compound, symmetry, case, theory, remark, calculated E_g [eV], experiment
MgCdTiSnO6, R3, -, HSE06 hybrid DFT, -, 4.21, -
Mn(111) surface, Fm-3m, 10.1 Å slab, DFT (PBE), doubtful, 0.00, "bulk Mn (phase not stated): band gap 0 eV (a metal, no gap)"
Pd2InSb, -, "(100) surface slab, ≈8-Å-thick layer with the outermost In substituted by Au, indices in the ordered crystal's lattice basis", r2SCAN meta-GGA, -, 0.00, -
I-Cu2WS4, -, -, DFT-LDA, -, 1.32, "band gap 2.1 eV (powder, diffuse reflectance)"
GeSi2(11-20) surface, P3m1, 5.9-Å-thick slab passivated with hydrogen, DFT (PBE), -, 1.52, -
zinc-blende HgSe, F-43m, -, revPBE+D3(BJ), -, 0.00, band gap 0.0 eV (zero-gap material)
Li2HfO3(100) surface, C2/m, 9.3 Å slab, HSE06@PBE, -, 6.13, -
ordered Hg0.8Zn0.2Te(100) surface, Imm2, 6.7 Å slab, DFT-LDA, -, 0.91, -